Computed values

| Crystal | Symmetry | Case | Functional | Remark | Result | observed |
|---|---|---|---|---|---|---|
| monoclinic BaSr2Sn3O6 | C2 | ε_biax = -1.2% in the (001) plane | r2SCAN meta-GGA | - | atomic volume 17.4 Å3/atom | - |
| cubic AlSb | - | - | r²SCAN+D3(BJ) | - | atomic volume 29.0 Å3/atom | volume 28.86 Å³/atom (diffraction) |
| tetragonal Sc2Ru3Fe3C2 | P-4m2 | - | PET-OMat-S (machine-learned potential) | - | single-crystal elastic constant C44 80.36 GPa; Poisson's ratio (Voigt–Reuss–Hill average) 0.252; polycrystalline longitudinal sound velocity 6.202 km/s; polycrystalline transverse sound velocity 3.573 km/s; Debye temperature from elastic wave velocities 508.9 K | - |
| monoclinic InVP2Cl2 | Pm | - | revPBE | - | largest local magnetic moment (spin contribution) 1.720 μ_B | - |
| Tl2ZnTiS4 | C2/m | - | GGA-PBE | - | atomic volume 22.2 Å3/atom | - |
| orthorhombic Sr2TiSnO6 | Amm2 | - | GGA-PBE | doubtful | conduction-band effective mass 0.48 m_e | - |
| orthorhombic Ba3ZrTi2O9 | Amm2 | - | GGA-PBE | - | calculated electronic band gap 2.29 eV | - |
| hexagonal GeTiO4 | P63 | - | GGA-PBEsol | - | density 2.382 g/cm^3; mean nearest-neighbor separation 1.751 angstrom; a-axis lattice constant 5.610 angstrom; lattice parameter c 9.438 angstrom; average distance from the Ti site to its 4 nearest neighbors 1.797 angstrom | - |
| monoclinic NaOH | - | under uniaxial strain of -1.5% in the [010] direction | GGA-PBEsol | - | a-axis lattice constant 3.429 angstrom; b-axis length 3.329 angstrom; lattice parameter c 5.702 angstrom; density 2.134 g/cm^3; mean nearest-neighbor separation 1.429 angstrom; shortest bond length from Na to its first coordination sphere 2.319 angstrom | unstrained NaOH (Cmcm): density 2.03 g/cm³ |
| orthorhombic ordered TiGa0.75Al0.25 | Pmmm | - | GGA-PBEsol | - | a-axis lattice constant 2.782 angstrom; b-axis length 5.548 angstrom; lattice parameter c 7.903 angstrom; density 5.821 g/cm^3; mean nearest-neighbor separation 2.768 angstrom | - |
| monoclinic InGaAlP3 | Cm | - | GGA-PBE | - | atomic volume 22.6 Å3/atom | - |
| tetragonal CuGa5S8 | P-42m | - | GGA-PBEsol | - | bulk modulus 49 GPa | - |